Calculated properties

Q: What does PBEsol give for Ga6S7 (space group P21/m) (at 6 GPa)?
A: The V/N is 17 Å³/atom.

Measurements on unstrained TiC (Fm-3m) find a volume of 10.13 Å³/atom (diffraction).
Q: What does PBE give for rock-salt TiC (+1.5% (001) biaxial strain)?
A: The V/N is 10 Å³/atom.

Task: estimate the PBEsol result for Sr2HfTiO6 (space group I4/m) (-1.5% biaxial strain in the (001) plane).
Answer: V/N 12 Å³/atom

Experiment gives PbZrO3 (Pbam) a volume of 14.25 Å³/atom (300 K, diffraction).
Task: estimate the r2SCAN result for cubic PbZrO3 (space group Pm-3m, No. 221).
Answer: V/N 14 Å³/atom

Experiment gives unstrained CdGa2Te4 (I-4) a volume of 31.32 Å³/atom (diffraction).
Q: What does r2SCAN+D3(BJ) give for defect chalcopyrite CdGa2Te4 (+3.6% (001) biaxial strain)?
A: The V/N is 33 Å³/atom.

Q: What does PET-OMat-S+D3(BJ) (machine-learned potential) give for cubic Y4Sb2S3 (space group P-43m, No. 215)?
A: The V/N is 33 Å³/atom.

Task: estimate the PBE+D3(BJ) result for trigonal ZrSe2 (space group P-3m1, No. 164).
Answer: V/N 24 Å³/atom

In the lab, BP (F-43m) shows a volume of 11.77 Å³/atom (diffraction).
Q: What does LDA give for hexagonal BP (space group P63/mmc, No. 194)?
A: The V/N is 15 Å³/atom.

Q: What does LDA give for tetragonal Al2AsSb (space group P4/mmm, No. 123)?
A: The V/N is 20 Å³/atom.

Task: estimate the GFN1-xTB (tight binding) result for orthorhombic InGa4As5 (space group Imm2, No. 44).
Answer: V/N 24 Å³/atom

Task: estimate the MACE-MPA-0 (machine-learned potential) result for hexagonal K6ZnS4 (space group P63mc, No. 186) (under uniaxial strain of -0.75% in the [11-20] direction).
Answer: V/N 29 Å³/atom

Task: estimate the AM05 result for tetragonal YTi2Sn2Sb (space group P4mm, No. 99) (at a pressure of 2 GPa).
Answer: V/N 23 Å³/atom

Q: What does PET-OMAD-S (machine-learned potential) give for tetragonal MgCu2Te2 (space group P-4m2, No. 115)?
A: The V/N is 23 Å³/atom.

In the lab, ZnTe (P63mc) shows a volume of 27.59 Å³/atom (diffraction).
Task: estimate the Stillinger-Weber (force field) result for wurtzite ZnTe.
Answer: V/N 28 Å³/atom

Q: What does PBEsol give for hexagonal ThPd2H2 (space group P6/mmm, No. 191)?
A: The V/N is 13 Å³/atom.

Q: What does PBE give for rhombohedral ZnSb2TiS6 (space group R3, No. 146)?
A: The V/N is 22 Å³/atom.

Task: estimate the PBE result for cubic V6GeSi (space group Pm-3, No. 200).
Answer: V/N 13 Å³/atom

Task: estimate the PET-OMat-S (machine-learned potential) result for Y2Au2MgSn (space group P3m1).
Answer: V/N 24 Å³/atom

Q: What does PBE give for TbNiPb4 (space group Cmcm)?
A: The V/N is 27 Å³/atom.

Q: What does PBE give for monoclinic Ge2OF5 (space group C2/m, No. 12)?
A: The V/N is 12 Å³/atom.

Task: estimate the PBE result for monoclinic MoPdGe2 (space group P21, No. 4).
Answer: V/N 16 Å³/atom

Task: estimate the PET-OMat-S (machine-learned potential) result for rhombohedral PtCo3SnS2 (space group R-3m, No. 166) (under uniaxial strain of -0.8% in the [0001] direction).
Answer: V/N 15 Å³/atom

Q: What does PET-MAD-S 1.6 (machine-learned potential) give for rhombohedral Li2TaNbO6 (space group R3, No. 146) (at a pressure of 6 GPa)?
A: The V/N is 10 Å³/atom.

Task: estimate the PBEsol result for orthorhombic Zr2NiZnGe2 (space group Immm, No. 71) (-2.4% (010) biaxial strain).
Answer: V/N 16 Å³/atom